Computed values

Calculations on rock salt scandium arsenide with DFT-PBEsol yield a mean atomic volume of 19.9 Å^3/atom. Measurements on it find a volume of 20.39 Å³/atom (diffraction).
Calculations on Ru2TbB2 (I4/mmm, tetragonal) (-0.5% uniaxial strain along [110]) with DFT-r2SCAN yield a mean atomic volume of 14.7 Å^3/atom.
Calculations on Mg3SeS2 (Cmcm, orthorhombic) with r2SCAN+D4 yield a mean atomic volume of 18.4 Å^3/atom.
With PET-OMat-S (machine-learned potential), we obtain for CdAu2GeS3Te (Cm, monoclinic) a mean atomic volume of 26.1 Å^3/atom.
With DFT-r2SCAN, we obtain for Cu2CdSnSSe3 (Cm) a mean atomic volume of 23.7 Å^3/atom.
With DFT (LDA), we obtain for LaHI2 (P6_3/mmc, hexagonal) a mean atomic volume of 27.8 Å^3/atom.
Calculations on Lu2TeS (R3m, rhombohedral) with BEEF-vdW yield a mean atomic volume of 23.5 Å^3/atom.
Calculations on Al2Ga2N3As (P3m1, trigonal) (+2% biaxial strain in the (0001) plane) with DFT-r2SCAN yield a mean atomic volume of 13.6 Å^3/atom.